Compound & Symmetry & Case & lab value & Functional & Remark & Result \\
\hline
tetragonal PbTiO3 & P4mm, #99 & (110)-plane biaxial strain: -1.5%, cell clamped out of plane & - & GGA-PBEsol & - & strain energy 5.027 meV atom⁻¹; mean in-plane normal stress in the tension-positive convention -3.977 GPa \\
In3AlAs2Bi2 & Cm, #8 & - & - & GGA-PBE & - & crystallographic density Dx 5.991 g/cm3; average distance from each atom to its closest neighbor 2.662 Å; lattice parameter a 14.86 Å; b lattice parameter 4.530 Å; length of lattice vector c 7.849 Å; conventional unit-cell parameter β 99.77 ° \\
BaSr2V6O15 & C2, #5 & - & - & PBE+U & - & E_form -2.8 eV atom⁻¹ \\
Si5CGe4 & I-4m2, #119 & (001) in-plane biaxial strain of +1% & - & GGA-PBE & - & strain along the (001) plane normal -0.720 % \\
rutile TiO2 & P42/mnm & - & density 4.25 g/cm³ (rutile, synthetic), a = 4.593 Å (rutile) & GGA-PBEsol & - & crystallographic density Dx 4.257 g/cm3; average distance from each atom to its closest neighbor 1.947 Å; lattice parameter a 4.598 Å; length of lattice vector c 2.947 Å; ⟨d⟩ from the Ti site to its 6 NNs 1.958 Å \\
ScIn3O6 & R3, #146 & - & - & WC & - & volume per atom 13 Å³ per atom \\
SnSiO4 & C2, #5 & - & - & MACE-MPA-0+D3(BJ) (machine-learned potential) & without LO-TO splitting & ω_max(Γ) 1121 cm⁻¹ \\
Sc5Al3N8 & Pm, #6 & (001) in-plane biaxial strain of -0.8% & - & GGA-PBE & - & volume per atom 10 Å³ per atom \\
ZrTi2PdSi4 & Pm, #6 & (010) in-plane biaxial strain of +1.5% & - & GGA-PBEsol & - & volume per atom 15 Å³ per atom \\
GaAl2B2N5 & Cm, #8 & -2% strain applied along the [001] axis & - & DFT-LDA & - & electron effective mass m* 0.45 m₀ \\
Pb2CGe & P-4m2, #115 & - & - & DFT-LDA & - & Debye characteristic temperature from elastic data 215.2 K \\
CaZrRh6Si4 & P6/mmm, #191 & - & - & WC & doubtful & density of states N(E) averaged over approximately EF ± 0.4 eV 0.371 states/eV per atom \\
AgNi2Sb & R-3m, #166 & at 4.5 GPa & - & LAK & - & density of states N(E) averaged over approximately EF ± 0.2 eV 0.456 states/eV per atom \\
elpasolite Rb2KGaF6 & Fm-3m & - & - & revPBE & - & computed band gap 5.8 eV \\
MgTiO3 & P4mm, #99 & at 10 GPa & MgTiO3 (R-3) at ambient pressure: volume 10.25 Å³/atom (diffraction) & rigid-ion Morse (force field) & doubtful: it relaxed to a cell whose proportions differ from the given one's by over 8% & volume per atom 11 Å³ per atom \\
Li3Ag & Fm-3m, #225 & (001) in-plane biaxial strain of +0.8% & - & r²SCAN & without LO-TO splitting & ω_max(Γ) 361 cm⁻¹ \\
CrMnCl3Br3 & R3 & - & - & DFT-LDA & doubtful: it includes the strain energy of another functional's geometry & E_form -0.7 eV atom⁻¹ \\
HfZrO4 & P21/m, #11 & - & - & GGA-PBE & - & volume per atom 11 Å³ per atom \\
MgCdSe2 & Amm2 & - & - & GGA-PBE & doubtful: it includes the strain energy of another functional's geometry & energy difference ΔE with respect to the I-42d ordered configuration -1.300 meV atom⁻¹ \\
WS2 & P63/mmc, #194 & (0001) in-plane biaxial strain of -2.4% & - & PBE+D3(BJ) & - & strain energy 20.51 meV atom⁻¹; mean in-plane normal stress in the tension-positive convention -7.992 GPa \\
rosiaite-type NiSb2O6 & P-31m & - & NiSb2O6 (P42/mnm): ordered moment 1.6 μB (for Ni, 1.5 K, neutron powder diffraction) & GGA-PBE & - & largest on-site spin moment 1.646 μ_B \\
Sr2ZrSnO6 & C2/m, #12 & - & - & r²SCAN+rVV10 & doubtful & hole conductivity effective mass (directional harmonic mean) 2.071 m₀ \\
Sn2S3Se & P21/m & - & - & PBE+D3(BJ) & - & computed band gap 0.8 eV \\
rock-salt TiC & Fm-3m, #225 & - & density 4.94 g/cm³ (cubic, single crystal, 298 K), a = 4.327 Å (NaCl type, 298 K) & GGA-PBE & - & crystallographic density Dx 4.892 g/cm3; average distance from each atom to its closest neighbor 2.166 Å; lattice parameter a 4.332 Å; ⟨d⟩ from the C site to its 6 NNs 2.166 Å \\
β-SiBr4 & - & - & volume 33.91 Å³/atom (147 K, diffraction) & rev-vdW-DF2 & - & volume per atom 33 Å³ per atom \\
ZrHf2TiO8 & C222, #21 & - & - & GGA-PBE & - & E_form -3.4 eV atom⁻¹ \\
Ga6N3P2As & P3m1 & -1.2% biaxial strain in the (0001) plane & - & DFT-LDA & - & density of states N(E) averaged over approximately EF ± 0.4 eV 0.080 states/eV per atom \\
AuBiCl4 & Cmmm, #65 & - & - & revPBE+D3(BJ) & - & volume per atom 28 Å³ per atom \\
Ti2MoPtSi4 & Pm, #6 & (001) in-plane biaxial strain of +3% & - & GGA-PBEsol & - & volume per atom 15 Å³ per atom \\
BeCdSSe & R3m, #160 & - & - & HSE06@PBE & - & computed smallest valence-to-conduction band gap at the same k-point 2.907 eV \\
SbAlAs2 & P3m1, #156 & - & - & GGA-PBE & doubtful & density of states N(E) averaged over approximately EF ± 0.2 eV 0.141 states/eV per atom \\
Ni2SiAs & Pmn21, #31 & at the lattice parameters of Ni2GaAs & - & GGA-PBE & - & computed band gap 0.0 eV \\